Compound	Space group	Case	Functional	Remark	Result	experiment
BaTiO3	Amm2	at 4 GPa	DFT (PBE)	-	computed VBM–CBM gap 2.15 eV	BaTiO3 (perovskite, P4mm) at ambient pressure: band gap 3.3 eV (approximate)
MnP2FeO6	R3	-0.5% biaxial strain in the (0001) plane	MACE-MPA-0 (machine-learned potential)	doubtful: it relaxed to a cell whose proportions differ from the given one's by over 8%	energy difference ΔE with respect to the unstrained lattice 0.231 meV/atom; average in-plane stress (tensile positive) -0.380 GPa	-
rock-salt LaN	Fm-3m	-	DFT (PBEsol)	-	average volume per atom 18.1 A^3/atom	volume 18.62 Å³/atom (diffraction)
Au3Cu5Sn8	Pm	+1% uniaxial strain along [001]	WC	-	density of states within about 0.4 eV of the Fermi energy 0.323 states/eV per atom	-
Fe2Co3Pt3	P-4m2	+2.4% uniaxial strain along [001], other dimensions held	DFT (PBE)	-	density of states within about 0.2 eV of the Fermi energy 0.847 states/eV per atom; spin polarisation in the vicinity of the Fermi level -60.39 %; maximum spin magnetic moment on a single atom 3.021 Bohr magnetons; energy difference ΔE with respect to the unstrained lattice 6.150 meV/atom; uniaxial tensile stress (negative in compression) 6.272 GPa	-
rock salt ScS	Fm-3m	+1.5% biaxial strain in the (110) plane	BLYP	without LO-TO splitting	highest Γ-point phonon frequency 267 cm-1	-
Mo2ReS5Se	P3m1	+3.6% shear strain between [1-100] and [0001]	PBE+D3(BJ)	-	density of states within about 0.2 eV of the Fermi energy 0.361 states/eV per atom; spin polarisation in the vicinity of the Fermi level 23.38 %; maximum spin magnetic moment on a single atom 0.433 Bohr magnetons; energy difference ΔE with respect to the unstrained lattice 1.946 meV/atom; shear stress τ 1.036 GPa	-
MgInAlO4	Imma	-1% uniaxial strain along [001]	DFT (PBEsol)	-	hole effective mass m_h* harmonically averaged over directions 1.370 m_e; energy difference ΔE with respect to the unstrained lattice 0.560 meV/atom; uniaxial tensile stress (negative in compression) -1.487 GPa	-